Calculated properties

Formula	Symmetry	System	Theory	Remark	Volume [Å³ per atom]	experiment
BaSr2Sn3O6	C2	-	LDA	-	16.7	-
anatase TiO2	I41/amd	-	PBEsol	-	11.4	volume 11.36 Å³/atom (diffraction)
scheelite-type YVO4	I41/a	-	PET-OMAD-S (machine-learned potential)	-	11.6	YVO4 (I41/amd): volume 13.28 Å³/atom (diffraction)
hexagonal close-packed Zr	-	-	r2SCAN	-	23.5	volume 23.28 Å³/atom (diffraction)
Au3NbS2Te2	Cmm2	-	PET-OMat-S (machine-learned potential)	doubtful: it relaxed to a cell whose proportions differ from the given one's by over 8%	26.8	-
Ba2ZrTiSe6	Pmm2	at 1.5 GPa	PBE	-	27.2	-
MgV2O4	I41/amd	-	PBEsol	-	10.3	MgV2O4 (Fd-3m): volume 10.66 Å³/atom (diffraction)
Y3Sc3InN7	R3m	uniaxial strain ∥ [0001]: -1.5%	PBE	-	13.0	-
AsGa2AlN4	P-4m2	under 9 GPa pressure	PBEsol	-	11.5	-
ordered PdGe0.25Si0.75	Pmc2_1	-	PBEsol	-	14.9	-
HfNbO4	P-4m2	-	PBEsol	-	10.5	-
zinc-blende ZnS	F-43m	-	Stillinger-Weber (force field)	-	19.8	volume 19.78 Å³/atom (diffraction)
Co3Pt2Pd	P4/mmm	uniaxial strain ∥ [110]: -1.6%	SevenNet-l3i5 (machine-learned potential)	-	13.5	-
Ba3P	P6_3/mcm	under 4 GPa pressure	PBEsol	-	34.1	-
GeSSe	P3m1	-	r2SCAN+D3(BJ)-ATM	-	21.5	-
AgGaSeTe	P4mm	-	MACE-MPA-0 (machine-learned potential)	-	22.8	-
Sc2InGaN4	P3m1	P3m1-ordered, unlike-pair fraction 40%	PET-OMat-S (machine-learned potential)	-	14.3	-
CoFe	R-3m	-	PET-OMat-S (machine-learned potential)	-	11.3	CoFe (Pm-3m): volume 11.66 Å³/atom (diffraction)
PdS2	Pbca	-1% equibiaxial strain in (001)	PBE+D3(BJ)	-	18.2	unstrained PdS2 (Pbca): volume 18.99 Å³/atom (diffraction)
AuAgO8Br2	R3m	at 3 GPa	LDA	-	15.9	-
LaNbO4	Pmc2_1	-	PBE	-	13.7	LaNbO4 (C2/c): volume 13.85 Å³/atom (diffraction)
SnPtS2Se2	Pm	uniaxial strain ∥ [010]: -2.4%	MACE-MPA-0+D3(BJ) (machine-learned potential)	-	21.7	-
HfV2O6	C2	-	PBEsol	-	20.2	-
HfMoN2	Pnnm	uniaxial strain ∥ [010]: -1%	PBEsol	-	10.7	-
BaAu4S6	R-3m	-	LDA	-	30.8	-
2H-InAs	-	-	r2SCAN	-	28.5	InAs (F-43m): volume 27.79 Å³/atom (diffraction)
Fe2Co3Ni3	Pmc2_1	-	EAM (force field)	-	11.2	-
WNbSi4	P4/mmm	-	PBEsol	-	13.9	-
BiSbO4	Cmmm	-	PBE	-	14.8	BiSbO4 (C2/c): volume 12.86 Å³/atom (293 K, diffraction)
KBiHf2O6	P4/mmm	-	PBEsol	-	13.6	-
ordered Zr0.5Ti0.5Si	Cmmm	-	MACE-MPA-0 (machine-learned potential)	-	16.4	-
Pb3GeSi6	R3m	-	PET-MAD-S 1.6 (machine-learned potential)	-	26.2	-